Computed values

When Ta on the Zr site (Ta_Zr) in rhombohedral ZrMoS4 (space group #160) (on 1 of 4 sublattice sites) is calculated with PET-OMat-S (machine-learned potential) (remark: doubtful: it includes the strain energy of another functional's geometry), the substitution energy is 0.6 eV. When a (0001) slab of β-silicon nitride (space group #176) (7.3 Å thick) is calculated with DFT-LDA (remark: doubtful: it includes the strain energy of another functional's geometry), the surface energy γ is 3.1 J/m^2. In the lab, Si3N4 (phase not stated) shows a mean surface energy of 1.8 J/m² (clean powder surface). When a (010) slab of monoclinic AlGa5As6 (space group #8) (18.3 Å thick) is calculated with DFT-LDA, the electron affinity is 4.4 eV. We ran Tersoff (force field) on a (100) slab of orthorhombic disilicon carbide (space group #44) (8.1 Å thick) and found that its surface energy γ is 1.6 J/m^2. When monoclinic ordered Sn0.25Ge1.75C (space group #8) is calculated with GFN1-xTB (tight binding), the density of states within about 0.4 eV of the Fermi energy is 0.110 states/eV per atom. We ran PET-OMat-S (machine-learned potential) on a neutral Ca self-interstitial (Ca_i) in rhombohedral ordered CaHf0.5Zr0.5S3 (space group #146) (30-atom cell, chemical potentials of the pure elements) and found that its energy of formation is -1.7 eV. We ran PBE+D3(BJ) on As substituting for S (site 2 of 3) in NbWS3Te (space group P3m1) (1 in 12) (remark: doubtful) and found that its density of states within about 0.4 eV of the Fermi energy is 0.498 states/eV per atom. We ran GGA-PBEsol on a (0001) slab of hexagonal Mn3Sn (space group #194) (6.4 Å thick) and found that its surface energy γ is 1.9 J/m^2. When a (010) slab of monoclinic Li2LuBiS4 (space group #12) (3.8 Å thick) is calculated with GGA-PBEsol, the surface energy γ is 0.5 J/m^2. When a neutral vacant Pd site (Vac_Pd) in CdI2-type palladium ditelluride (27-atom simulation cell) is calculated with GGA-PBEsol, the density of states within about 0.4 eV of the Fermi energy is 0.473 states/eV per atom. When Fe on the Ni site (Fe_Ni) in NiAs-type nickel antimonide (Fe doping level: 6.25%) is calculated with GGA-PBEsol, the density of states within about 0.4 eV of the Fermi energy is 0.541 states/eV per atom, the spin polarization near the Fermi level is -2.89 %, the M_tot per cell is 0.951 μ_B and the maximum spin magnetic moment on a single atom is 0.766 μ_B. We ran HSE06@PBE on the (11-20) surface of MgZnSe2 (space group P3m1) (4.1 Å film) and found that its ionisation energy is 6.9 eV. When a (110) slab of gallium arsenide (12.2 Å thick) is calculated with GGA-PBE, the electron affinity is 4.0 eV. As measured, it has an electron affinity of 4.07 eV (single crystal, (110) face, photoelectric threshold minus gap). When monoclinic WMo2S3Se3 (space group #8) is calculated with PBE+D3(BJ), the a-axis length is 12.54 Å, the lattice constant b is 3.216 Å, the lattice parameter c is 9.695 Å, the density is 7.060 g/cm³, the nearest-neighbor distance averaged over all atoms is 2.443 Å and the conventional unit-cell parameter β is 121.5 deg. When a (110) slab of 3C-silicon carbide (space group #216) (H-passivated thin film, t = 6.2 Å) is calculated with PBE+D3(BJ), the electron affinity is 2.7 eV. We ran DFT-LDA on a freestanding sheet of monoclinic Ta2WS6 (space group #8) (layer count 1) (remark: doubtful: it includes the strain energy of another functional's geometry) and found that its formation energy per atom is -1.1 eV atom⁻¹. We ran PBE+D3(BJ) on In4TeSe2S (space group R3m) and found that its theoretical largest eigenvalue gap in the neighborhood of the Fermi level is 0.248 eV and its theoretical occupied-unoccupied gap is 0.248 eV. When tetragonal Ba4BiSb (space group #107) is calculated with LAK, the theoretical VBM–CBM gap is 0.0 eV. When Pb on the In site (Pb_In) in CuPt-ordered In0.5Ga0.5As (on 1 of 7 sublattice sites) is calculated with mBJ, the theoretical largest eigenvalue gap in the neighborhood of the Fermi level is 0.385 eV and the theoretical occupied-unoccupied gap is 0.000 eV. As measured, In0.5Ga0.5As (alloy, F-43m) has a band gap of 0.72 eV (polycrystal, 300 K, direct, n = 5e16 to 2.5e18 cm-3, photoconductivity). When tetragonal BVO4 (space group #82) is calculated with GGA-PBEsol, the theoretical largest eigenvalue gap in the neighborhood of the Fermi level is 2.997 eV and the theoretical occupied-unoccupied gap is 2.997 eV. We ran GGA-PBE on B on the C site (B_C) (4-fold site) in monoclinic TaSi3C2Ge2 (space group #6) (B doping level: 25%) and found that its density of states within about 0.4 eV of the Fermi energy is 0.285 states/eV per atom. We ran GGA-PBE on a (100) slab of tetragonal TaRuN (space group #129) (7.6 Å thick) and found that its work function φ is 4.3 eV. When neutral antisite Ta on the Mo sublattice (Ta_Mo) (site 2 of 2) in orthorhombic TaWMo2Se8 (space group #25) (24-atom simulation cell) is calculated with GGA-PBE (remark: doubtful), the density of states within about 0.4 eV of the Fermi energy is 0.401 states/eV per atom. When trigonal W2Ta (space group #164) is calculated with GGA-PBE, the a-axis length is 4.549 Å and the lattice parameter c is 2.800 Å. When a neutral S self-interstitial (S_i) in hexagonal WSSe (space group #187) (36-atom cell, chemical potentials of the pure elements) is calculated with PBE+D3(BJ), the energy of formation is 1.6 eV. We ran PET-OMAD-S (machine-learned potential) on a (100) slab of tetragonal ordered Sc0.8In0.2N (space group #87) (14.4 Å thick) and found that its surface energy γ is 1.7 J/m^2. When Pd on the Cu site (Pd_Cu) in tetragonal CuAgGa2Se4 (space group #82) (on 1 of 4 sublattice sites) is calculated with DFT-LDA, the M_tot per cell is 0.990 μ_B and the maximum spin magnetic moment on a single atom is 0.434 μ_B. We ran PET-OMat-S (machine-learned potential) on Ni (space group Fm-3m) and found that its V/N is 11 A^3/atom. When it is measured, the volume is 10.94 Å³/atom (diffraction). When orthorhombic FeNiB (space group #69) is calculated with LAK, the density of states within about 0.4 eV of the Fermi energy is 0.558 states/eV per atom, the spin polarization near the Fermi level is -50.44 % and the maximum spin magnetic moment on a single atom is 2.522 μ_B. We ran GGA-PBEsol on SnGe4Si (space group Imm2) and found that its a-axis length is 4.088 Å, its lattice constant b is 4.104 Å and its lattice parameter c is 17.33 Å. We ran LAK on the (100) surface of GeSi5 (space group Imm2) (5.8 Å film, hydrogen-capped) and found that its electron affinity is 3.0 eV. We ran GGA-PBE on a (110) slab of tetragonal PtNiGeSi (space group #99) (9.4 Å thick) and found that its work function φ is 4.7 eV.